DFT results

When tetragonal Co₃B (tricobalt boride) (I4̄) is calculated with r2SCAN, the V/N is 9.2 Å³/atom. As measured, Co3B (Pnma) has a volume of 9.54 Å³/atom (diffraction).

When orthorhombic NaMgP (Pnma) (gap: HSE06, wavelength: 400, thickness: 500) is calculated with an independent-particle absorption spectrum (r2SCAN, shifted to HSE06's gap), the calculated absorption onset relative to the band gap is 0.08 eV, the polarization anisotropy of the absorption onset is 0.14 eV, the abs. coeff. (400 nm) is 5.69 per μm, the theoretical maximum solar cell efficiency for a film 500 nm thick is 10.1 %, the real part of the complex refractive index at 400 nm is 3.56 and the birefringence at 400 nm is 0.239.

When ScRh3Si7 (R-3c) is calculated with r2SCAN, the total magnetic moment per atom is 0.00 μB per atom.

We ran r2SCAN on cubic Hf₆Ir₁₆Si₇ (Fm3̄m) and found that its crystal density is 16.62 g/cm3, its energy above the convex hull of competing phases is 66 meV/atom, its atomisation energy per atom is 7.27 eV/atom and its electronic density of states at the Fermi level N(EF) is 0.69 per eV per atom.

We ran HSE06 on monoclinic BiRuSe (P2₁/c) and found that its calculated lowest direct bandgap is 1.04 eV.

We ran r2SCAN+D4 on triclinic NbS₂Br₂ (P1̄) and found that its crystal density is 4.23 g/cm3 and its energy above the convex hull of competing phases is -47 meV/atom.

When trigonal CaCd₂As₂ (P3̄m1) is calculated with HSEsol, the V/N is 23.5 Å³/atom. When CaCd2As2 (P-3m1) is measured, the volume is 23.99 Å³/atom (diffraction).

We ran r2SCAN on orthorhombic KAlICl₃ (Pnma) and found that its crystal density is 2.48 g/cm3 and its atomisation energy per atom is 3.40 eV/atom.

When orthorhombic Mn₂SiSe₄ (Pnma) is calculated with r2SCAN, the total magnetic moment per atom is 0.00 μB per atom.

We ran r2SCAN on tetragonal YOs₂P₂ (I4/mmm) and found that its G is 113.1 GPa and its elastic modulus is 281 GPa.

When monoclinic La₃Au₃As₄ (C2/m) is calculated with r2SCAN, the V/N is 25.9 Å³/atom.

We ran PBE force theorem, mean field on KMn4Sb3 (P4/mmm) (transition: Néel) and found that its T_N (MFA, magnetic force theorem) is 578 K.

We ran r2SCAN on TbCuSn (P63mc) and found that its G is 58 GPa and its elastic modulus is 142 GPa.

When MgZnTiO4 (P4322) is calculated with DD-r2SCANH with spin-orbit coupling, the lowest direct band-to-band transition energy minus band gap in DD-r2SCANH is 0.00 eV.

We ran r2SCAN+rVV10 on trigonal TlYTe₂ (P3̄m1) and found that its G is 19.3 GPa and its elastic modulus is 48.9 GPa.

We ran r2SCAN+rVV10 on rhombohedral TlTaO₃ (R3m) and found that its V/N is 13.3 Å³/atom.